Rb2AgSbS4 (P21/c): theory against experiment

Volume. Calculations give 28.37 Å³/atom with r2SCAN+rVV10. In the lab it is 28.87 Å³/atom (diffraction).